{"formula": "L10 AuAg", "sg": "P4/mmm", "case": "ε_biax = +0.5% in the (100) plane", "xc": "SevenNet-l3i5 (machine-learned potential)", "volume per atom [Å³/atom]": 18.1}
{"formula": "HfTi3O8", "sg": "C2/m", "xc": "GGA-PBE", "hole effective mass m_h* harmonically averaged over directions [m_0]": 2.857}
{"formula": "W2Se3S", "case": "2D form, in-plane strain: +1%, biaxial", "xc": "HSE06@PBE", "ionisation energy [eV]": 5.41}
{"formula": "SnSi5C6", "sg": "P3m1", "case": "ε_biax = +1.5% in the (10-10) plane", "xc": "r²SCAN", "volume per atom [Å³/atom]": 11.5}
{"formula": "In2GaBAs4", "sg": "I-4", "case": "ε_biax = -2% in the (100) plane", "xc": "AM05", "hole effective mass m_h* harmonically averaged over directions [m_0]": 0.104}
{"formula": "RuNiGe2", "sg": "Pmn21", "xc": "GGA-PBEsol", "remark": "doubtful: it includes the strain energy of another functional's geometry", "E_form [eV/atom]": -0.33}
{"formula": "As2SeS2", "case": "2D form, in-plane strain: +2%, biaxial", "xc": "r²SCAN", "EA [eV]": 3.73}
{"formula": "Sr2Ni3F10", "sg": "C2/m", "xc": "r²SCAN", "magnetization M [Bohr magnetons per atom]": 0.00}
{"formula": "InGaZnO4", "sg": "R3m", "case": "[0001] axis strained uniaxially by -4.5%", "xc": "GGA-PBEsol", "m_e* [m_0]": 0.19, "measured": "unstrained InGaZnO4 (R-3m): electron mass 0.2 m_e (Seebeck coefficient against carrier density)"}
{"formula": "V2CSi", "sg": "Pmmn", "case": "P = 3 GPa", "xc": "r²SCAN+SOC", "computed band gap [eV]": 0.00}
{"formula": "B2 MgAg", "sg": "Pm-3m", "xc": "r²SCAN", "remark": "without LO-TO splitting", "highest optical phonon frequency at Γ [cm^-1]": 206}
{"formula": "Ba3In2O6", "sg": "I4/mmm", "case": "-2.4% uniaxial strain along [001]", "xc": "GGA-PBE", "volume per atom [Å³/atom]": 17.9, "measured": "unstrained Ba3In2O6 (I4/mmm): volume 17.33 Å³/atom (diffraction)"}
{"formula": "wurtzite MgTe", "case": "ε_biax = -1.5% in the (10-10) plane", "xc": "GGA-PBE", "unit cell dimension c [Å]": 7.386, "ρ [g/cm³]": 3.716, "⟨d_NN⟩ [Å]": 2.802, "min. Te–1NN distance [Å]": 2.802, "maximum first-shell bond length around tellurium [Å]": 2.813, "out-of-plane strain ε_⊥ for the (10-10) orientation [%]": 1.513, "measured": "unstrained MgTe (hexagonal, P63mc): density 3.86 g/cm³; unstrained MgTe (wurtzite, P63mc): a = 4.54, c = 7.39 Å (298 K)"}
{"formula": "Y3Sc2InN6", "sg": "P3m1", "xc": "PET-OMAD-S (machine-learned potential)", "volume per atom [Å³/atom]": 12.9}
{"formula": "GeSi3", "sg": "P21/m", "case": "P = 3 GPa", "xc": "Tersoff (force field)", "volume per atom [Å³/atom]": 20.0}
{"formula": "TiSi2", "sg": "Fm-3m", "xc": "PET-OMat-S (machine-learned potential)", "volume per atom [Å³/atom]": 17.4, "measured": "TiSi2 (Fddd): volume 14.14 Å³/atom (diffraction)"}